Crystal; Space group; System; Theory; Remark; Result; lab value
PbB2Se4 (100) surface; I422, tetragonal; slab thickness = 11.1 Å; r²SCAN+rVV10; -; VBM depth below vacuum 5.71 eV; -
VTi3S8; Immm, orthorhombic; -; MACE-MPA-0 (machine-learned potential); doubtful: the cell is unstable against strain in DFT; compression modulus 76 GPa; -
Ti3CrN4; R-3m; (11-20) surface, 7.4 Å film; hybrid DFT (HSE06); doubtful; workfunction 3.31 eV; -
CoSc4; I4/m, tetragonal; -; DFT-LDA; -; average volume per atom 19.0 Å³/atom; -
Pt5Ta4; I4/mmm, tetragonal; -; vdW-DF3-opt1; -; density of states within about 0.4 eV of the Fermi energy 0.886 states/eV per atom; -
MnFrF3; Pm-3m, cubic; Fe replacing Mn, 1 out of 6; hybrid DFT (HSE06); -; "lattice parameter a 4.391 angstrom; ⟨d⟩ from the doped site to its 6 NNs 2.163 angstrom; atomic volume change ΔΩ/Ω0 -0.292 %"; -
Pd4Yb3; R-3, rhombohedral; neutral Pd vacancy (site 1 of 3), 28-site supercell, μ_Pd at the Pd-rich limit; hybrid DFT (HSE06); doubtful: it includes the strain energy of another functional's geometry; defect formation energy 0.99 eV; -
Ca2TeCl2; P-3m1, trigonal; Sb replacing Te, 1 out of 6; DFT (r2SCAN); -; ⟨d⟩ from the doped site to its 6 NNs 3.167 angstrom; -
Zn9CaSr2 (100) surface; C2/m, monoclinic; slab thickness = 4.5 Å; DFT (PBEsol); doubtful; density of states within about 0.2 eV of the Fermi energy 0.735 states/eV per atom; -
RbCaBrI2; P21/m; (010) surface, 4.6 Å film; PBEsol+D3(BJ); -; computed smallest direct gap 4.037 eV; -
Bi2Te3-type In2Te3; R-3m; Sb substituting for In, 1 in 14; r²SCAN+D3(BJ); -; lattice parameter a 4.271 angstrom; -
W2SrO6; C2/m, monoclinic; neutral O vacancy (site 1 of 2), calculated in a cell of 27 atoms; hybrid DFT (HSE06); -; "computed largest energy gap near the Fermi level 1.437 eV; computed energy of the lowest unoccupied state relative to the highest occupied state 1.437 eV"; -
CoHf2N2 (001) surface; I4/mmm, tetragonal; slab thickness = 11.6 Å; DFT-LDA; -; density of states within about 0.2 eV of the Fermi energy 0.412 states/eV per atom; -
Cu3Pt3Ti2 (10-10) surface; R32, rhombohedral; slab thickness = 8.1 Å; DFT (r2SCAN); -; density of states within about 0.2 eV of the Fermi energy 0.585 states/eV per atom; -
Hf2RuGe2; P4/mbm; (100) surface, 6.4 Å film; MS-PBEl; doubtful: it includes the strain energy of another functional's geometry; specific surface energy 2.03 J m-2; -
Fr2AsOF5; I4mm, tetragonal; -; DFT (PBEsol); -; "Hill shear modulus 5.65 GPa; isotropic Young's modulus in the Voigt–Reuss–Hill (VRH) scheme 15.23 GPa; single-crystal elastic constant C11 24.05 GPa; single-crystal elastic constant C12 12.92 GPa; single-crystal elastic constant C13 13.06 GPa"; -
Pt3Cr; P6_3/mmc, hexagonal; -; hybrid DFT (HSE06); -; net spin moment 0.62 μ_B/atom; Cr0.25Pt0.75 (Pm-3m): saturation moment per atom = 0.63 μB (spontaneous magnetization)
SnGe2Se2Te; Cmc21; (100) surface, 8.7 Å film; DFT (PBEsol); -; E_vac − E_CBM 3.75 eV; -
AlWO4; Cmmm, orthorhombic; Ta replacing W, 1 out of 4; DFT (PBEsol); doubtful: the cell's symmetry or starting geometry may have kept it from a lower structure; substitution energy E_sub -2.52 eV; -
CoTiAs; Pnma, orthorhombic; -; DFT (PBEsol); -; enthalpy of formation -0.88 eV atom⁻¹; -
FeMn4Ta5; P4/mmm, tetragonal; -; DFT (PBEsol); -; compression modulus 257 GPa; -
NiCo2W (100) surface; I-4m2, tetragonal; slab thickness = 7.1 Å; optPBE-vdW; doubtful: it includes the strain energy of another functional's geometry; specific surface energy 2.99 J m-2; -
GaRu4Ti5; P4/mmm, tetragonal; -; r²SCAN+SOC; -; enthalpy of formation -0.75 eV atom⁻¹; -
CaAg2Zn2; I4/mmm; (100) surface, 6.2 Å film; DFT (r2SCAN); -; specific surface energy 0.86 J m-2; -
VCuK2Se4 (100) surface; Fddd, orthorhombic; slab thickness = 5.5 Å; hybrid DFT (HSE06); -; VBM depth below vacuum 4.28 eV; -
Mg2GeO4 (001) surface; Fddd, orthorhombic; slab thickness = 5.4 Å; DFT (PBEsol); -; specific surface energy 0.97 J m-2; -
D022 Al3Ti; I4/mmm, tetragonal; Sb replacing Al (site 1 of 2), 1 out of 27; AM05; doubtful: it includes the strain energy of another functional's geometry; substitution energy E_sub 0.44 eV; -
CrMn4Se8; R-3m, rhombohedral; -; HISS; -; maximum spin magnetic moment on a single atom 4.526 μB; -
Ca2InGaN2; P4mm; Y substituting for Ca (site 1 of 2), 1 in 8; PET-OMat-S (machine-learned potential); -; substitution energy E_sub -1.61 eV; -
VHfGe (100) surface; P4/nmm, tetragonal; slab thickness = 3.7 Å; vdW-DF3-opt1; -; workfunction 4.11 eV; -
Ta2Cd2O7; C2/m, monoclinic; -; SOGGA11-X; -; median ħω of optical transitions 11.70 eV; -
CdIn2GeN4; I-42m; neutral Ge vacancy, 32-atom cell; M11; -; "computed largest energy gap near the Fermi level 5.981 eV; computed energy of the lowest unoccupied state relative to the highest occupied state 5.981 eV; total spin moment ms of the cell 4 μB; maximum spin magnetic moment on a single atom 0.598 μB"; -